First-principles data

crystal, symmetry, system, functional, remark, result, experiment
half-Heusler TaFeSb, -, ε_biax = -1% in the (001) plane, DFT-HSE06, doubtful: the differences between the cells may be largely numerical noise or rounding, computed energy band gap 1.56 eV, unstrained TaFeSb (F-43m): band gap = 0.53 eV (room-temperature FTIR reflectance)
monoclinic KCrO₂, #12, ε_biax = -1% in the (100) plane, DFT-PBEsol, -, a-axis lattice constant 5.237 angstrom; lattice parameter b 3.019 angstrom; unit cell dimension c 6.091 angstrom; crystal density 4.421 g/cm3; mean nearest-neighbour distance 2.154 angstrom; shortest O nearest-neighbour distance 2.014 angstrom, -
hexagonal W₃ReS₈, #187, -, vdW-DF-cx, -, E_form -0.88 eV atom⁻¹, -
orthorhombic SnSi₂Ge₃, #21, ε_biax = -2% in the (001) plane, DFT-PBEsol, -, cell volume per atom 23.0 Å³ per atom, -
monoclinic YGaAl₂N₄, #8, -, DFT-PBE, -, cell volume per atom 12.9 Å³ per atom, -
monoclinic Pt₄GeSi₃, #6, +0.8% uniaxial strain parallel to [010], WC, -, N(E) within ~0.2 eV of E_F 0.244 states/eV per atom, -
rhombohedral Sc₂Cl₃Br₃, #146, -, PBE+D3(BJ), -, polycrystalline shear modulus in the Voigt-Reuss-Hill approximation 8.52 GPa; Young's modulus E in the Hill approximation 21.47 GPa; elastic tensor component C11 41.53 GPa; elastic tensor component C12 14.93 GPa; elastic tensor component C13 3.29 GPa, -
orthorhombic NbWTa₂Ge₈, #47, -, PET-OMAD-S (machine-learned potential), -, cell volume per atom 15.7 Å³ per atom, -
Li2SnWTe6, R3, -, PET-OMat-S (machine-learned potential), -, polycrystalline shear modulus in the Voigt-Reuss-Hill approximation 4.62 GPa; Young's modulus E in the Hill approximation 12.47 GPa; elastic tensor component C11 27.79 GPa; elastic tensor component C12 18.60 GPa; elastic tensor component C13 6.40 GPa; elastic tensor component C33 15.96 GPa, -
orthorhombic TaNbO₅, #25, -, SevenNet-0+D3(BJ) (machine-learned potential), doubtful, cell volume per atom 12.7 Å³ per atom, -
monoclinic SnSiO₄, #5, -, DFT (LDA), -, shortest Sn nearest-neighbour distance 1.903 angstrom; longest center-to-vertex distance in the Sn coordination polyhedron 1.933 angstrom, -
hexagonal La₂O₃, #164, ε_biax = -3% in the (0001) plane, HSE06@PBE, -, computed minimum vertical band gap 5.809 eV, "La2O3 (C-form, Ia-3): optical gap = 5.6 eV (film, onset of strong absorption, UV absorption edge)"